DFT results

zincblende tantalum monocarbide by r2SCAN → average volume per atom 14.0 Å³/atom [measured: TaC (Fm-3m): volume = 11.04 Å³/atom (diffraction)]
AlPd6Te (space group P4/mmm) by r2SCAN → average volume per atom 15.6 Å³/atom
carbon disulphide (CS2) (space group Cmce), at 2 GPa by rVV10 → average volume per atom 21.5 Å³/atom
ordered In0.75Ga0.25P (space group R-3m), at 6 GPa by MACE-MPA-0 (machine-learned potential) → average volume per atom 18.8 Å³/atom
BaCaRuBO6 (space group F-43m) by PBEsol (remark: not the ground state; doubtful) → average volume per atom 10.3 Å³/atom
Be2Hf (space group P6/mmm), +1.5% uniaxial strain along [11-20] by HSE06 → average volume per atom 13.1 Å³/atom
KScSiSe2S2 (space group P21) by HSE06 → average volume per atom 25.2 Å³/atom
La2Hf2O5Se2 (space group I4/mmm) by SevenNet-0 (machine-learned potential) → average volume per atom 18.6 Å³/atom
PbCdSnTe3 (space group Imm2) by PBEsol → average volume per atom 30.5 Å³/atom
ordered Ti5Zn4Al0.5Ga0.5 (space group I4/mmm) by r²SCAN+SOC → average volume per atom 15.3 Å³/atom
V3Mn3Ge2 (space group Pmm2) by MACE-MPA-0 (machine-learned potential) → average volume per atom 12.7 Å³/atom
C16H11BrO (space group P21/c) by rVV10 → average volume per atom 10.3 Å³/atom [measured: volume = 10.64 Å³/atom (153 K, diffraction)]
La2S2Te (space group Immm) by PET-OMat-S (machine-learned potential) → average volume per atom 36.2 Å³/atom
U2PdC2 (space group I4/mmm) by LDA → average volume per atom 14.6 Å³/atom
K2Cd (space group P6/mmm) by HSE06 → average volume per atom 45.5 Å³/atom
Pb5SnS5Se (space group Pm), +2% uniaxial strain along [100] by MS-PBEl → average volume per atom 27.5 Å³/atom